Calculated properties

crystal	symmetry	system	method	theoretical bandgap [eV]	measured
hexagonal Na3P(0001) surface	P63/mmc	8.8 Å thick	DFT-PBEsol	0.52	-
In3P2As	P3m1	-	HSE06@PBE	0.89	-
NbAs2	C2/m	(100) surface, 16.2 Å film	DFT (LDA)	0.00	bulk NbAs2 (C2/m): band gap 0 eV (a metal, no gap)
N3Sc2Y	-	thin (110)-oriented layer, approx. thickness: 9 Å, orientation: {100} (parent cubic basis), substitution: Ga for outermost Y	r²SCAN+D3(BJ)-ATM	0.78	-